When rhombohedral InCu3O2 (R-3m) (under biaxial strain of +3.6% in the (0001) plane) is calculated with CHGNet 0.3.0 (machine-learned potential) (remark: without LO-TO splitting), the top optical phonon is 499 cm-1. When B2NAs (P-4m2) is calculated with PBE (remark: without LO-TO splitting), the top optical phonon is 829 cm-1. We ran r²SCAN on a sheet of AlCl3 (+1% biaxial strain in its plane) (remark: without LO-TO splitting) and found that its top optical phonon is 487 cm-1. We ran EAM (force field) on orthorhombic CoCu2Al (Immm) (remark: without LO-TO splitting) and found that its top optical phonon is 325 cm-1. We ran SevenNet-0 (machine-learned potential) on monoclinic SiCO4 (P2) (under biaxial strain of +4.5% in the (001) plane) (remark: without LO-TO splitting) and found that its top optical phonon is 1210 cm-1. We ran MACE-MPA-0 (machine-learned potential) on orthorhombic Ga3RuC4 (Immm) (remark: without LO-TO splitting) and found that its top optical phonon is 899 cm-1. When Cu2O (Pn-3m) (+1.5% uniaxial strain along [111]) is calculated with PBEsol (remark: without LO-TO splitting), the top optical phonon is 665 cm-1. Experimentally, unstrained Cu2O (cuprite, Pn-3m) has a highest zone-centre phonon of 605 cm⁻¹ (single crystal, infrared reflectance with Kramers-Kronig transformation). We ran GFN1-xTB (tight binding) on tetragonal GaAlP2 (P-4m2) (remark: without LO-TO splitting) and found that its top optical phonon is 370 cm-1. When 211 MAX phase Ti2AlC (under 6 GPa) is calculated with PET-OMat-S (machine-learned potential) (remark: without LO-TO splitting), the top optical phonon is 675 cm-1. When trigonal CdZnTe2 (P3m1) (under biaxial strain of +1% in the (0001) plane) is calculated with PBE (remark: without LO-TO splitting), the top optical phonon is 163 cm-1. We ran LDA on orthorhombic SiSe2 (Ibam) (remark: doubtful: it relaxed to a cell whose proportions differ from the given one's by over 8%; without LO-TO splitting) and found that its top optical phonon is 506 cm-1. Measurements on it find a highest zone-centre phonon of 515 cm⁻¹ (bulk chain structure of edge-sharing tetrahedra, Raman). When orthorhombic SrHgPBr (Pmm2) (under uniaxial strain of -2% in the [001] direction) is calculated with PBE (remark: without LO-TO splitting), the top optical phonon is 328 cm-1.